Computed values

We ran DFT-PBEsol on ordered BaSi0.25Ge0.75 (Cm, No. 8) (-0.8% [010] uniaxial strain) and found that its calculated VBM–CBM gap is 0.0 eV.
We ran RS-DDH on HgF (I4/mmm, No. 139) (under 1.5 GPa) and found that its calculated VBM–CBM gap is 2.6 eV.
We ran DFT (LDA) on CsCl-type TiIr (under 12 GPa) and found that its calculated VBM–CBM gap is 0.0 eV. Measurements on TiIr (phase not stated) at ambient pressure find a band gap of 0 eV (a metal, no gap).
When 2H-SnS2 is calculated with HSE06+D3, the calculated VBM–CBM gap is 2.5 eV. Measurements on it find a band gap of 2.28 eV (single crystal, p-type, halogen-free vapor transport, 5% excess sulfur).
When ordered NbVRuAl0.75Ga0.25 (P-43m, No. 215) (constrained to the Nb4Mn4Ru4Al3Ga lattice) is calculated with MS-PBEl, the calculated VBM–CBM gap is 0.0 eV.
When NaScAg2Cl6 (R3, No. 146) is calculated with DFT-HSE06, the calculated VBM–CBM gap is 4.6 eV.
We ran HSE06+D3(BJ) on VNO2F6 (C2/m, No. 12) and found that its calculated VBM–CBM gap is 5.0 eV.
When Ba2MgP2 (Cmc2_1, No. 36) is calculated with HLE17, the calculated VBM–CBM gap is 1.6 eV.
When LaCu3O4 (Pm-3n) is calculated with r2SCAN+D3(BJ)-ATM, the calculated VBM–CBM gap is 0.0 eV.
When CaLaGaPb (Amm2, No. 38) is calculated with DFT-r2SCAN, the calculated VBM–CBM gap is 0.0 eV.
When CoRh3P4S4 (R3, No. 146) is calculated with PBEsol+DMFT, the calculated VBM–CBM gap is 1.3 eV.
We ran DFT (LDA) on ordered Ba0.5Sr0.5TiO3 (Pmm2, No. 25) and found that its calculated VBM–CBM gap is 1.8 eV. Experimentally, Ba0.5Sr0.5TiO3 (alloy, Pm-3m) has a band gap of 3.46 eV (film, optical absorption edge).
We ran evGW@r2SCAN on Zn2PbSe4 (I-4, No. 82) (constrained to the Zn2SnSe4 lattice) and found that its calculated VBM–CBM gap is 0.9 eV.
When AgCuSnTe3 (P21/m) (-0.8% uniaxial strain along [100]) is calculated with DFT-r2SCAN, the calculated VBM–CBM gap is 0.0 eV.
We ran WC on TiSe2 (Pbcn) (on the lattice of PbSe2) and found that its calculated VBM–CBM gap is 0.4 eV. As measured, unstrained TiSe2 (1T, normal state (1x1x1), P-3m1) has a band gap of 0.08 eV (300 K, ARPES).
When Zr2TaS5Te (Cm, No. 8) is calculated with HSE06+D3(BJ), the calculated VBM–CBM gap is 0.0 eV.
We ran DFT-PBEsol on WSi2 (Pnma, No. 62) (under biaxial strain of +1.6% in the (001) plane) and found that its calculated VBM–CBM gap is 0.0 eV. Measurements on WSi2 (hexagonal, P6222) find a band gap of 0.4 eV (film, resistivity vs temperature).
When ordered GaTe0.5S0.5 (P4/mmm, No. 123) (under 2 GPa) is calculated with DFT-r2SCAN, the calculated VBM–CBM gap is 0.0 eV.
When KH2PO3S (Cm, No. 8) (under biaxial strain of +1% in the (001) plane) is calculated with HSE06@PBE, the calculated VBM–CBM gap is 5.9 eV.
We ran DFT (LDA) on Re5Fe (Cmmm, No. 65) and found that its calculated VBM–CBM gap is 0.0 eV.
When Bi3SbS3Te3 (Pm, No. 6) is calculated with DFT-HSE06, the calculated VBM–CBM gap is 0.8 eV.
When GeP2O6F2 (P-3, No. 147) (constrained to the SnP2O6F2 lattice) is calculated with HSE06+D3(BJ), the calculated VBM–CBM gap is 6.7 eV.
We ran MS1 on Sc2InO (R-3m, No. 166) (under 1.5 GPa) and found that its calculated VBM–CBM gap is 0.0 eV.
When SrCu2SnSb2 (P-3m1, No. 164) is calculated with DFT-PBEsol, the calculated VBM–CBM gap is 0.0 eV.
We ran DD-r2SCANH on C11H17NO3 (P1, No. 1) (uniaxial strain ∥ [001]: +1.5%, transverse dimensions constant) and found that its calculated VBM–CBM gap is 7.8 eV.
We ran r2SCAN+SOC on Nb4Mo3Ni2 (P-3m1, No. 164) (-0.75% [1-100] uniaxial strain) and found that its calculated VBM–CBM gap is 0.0 eV.
We ran vdW-DF2 on SrTaNO2 (Ima2, No. 46) (under biaxial strain of -4.5% in the (001) plane) and found that its calculated VBM–CBM gap is 0.9 eV. When unstrained SrTaNO2 (I4/mcm) is measured, the band gap is 2.1 eV.
We ran DFT-PBEsol on ordered Ga1.75Al0.25NP (P3m1, No. 156) (under +1.12% shear between [0001] and [11-20]) and found that its calculated VBM–CBM gap is 0.0 eV.
When Sn2PtS6 (C2/m, No. 12) (under biaxial strain of -1.5% in the (001) plane) is calculated with rev-vdW-DF2, the calculated VBM–CBM gap is 1.0 eV.
We ran vdW-DF3-opt1 on SnS (Imm2, No. 44) (uniaxial strain ∥ [001]: +2%, transverse dimensions constant) and found that its calculated VBM–CBM gap is 0.0 eV. Measurements on unstrained SnS (orthorhombic, Pnma) find a band gap of 1.07 eV (ceramic).
When ordered Hg0.75Mg0.25S0.5Se0.5 (Cmm2, No. 35) is calculated with revM11, the calculated VBM–CBM gap is 5.3 eV.
When In5AlN3Sb3 (Amm2, No. 38) is calculated with DFT-HSE06, the calculated VBM–CBM gap is 0.0 eV.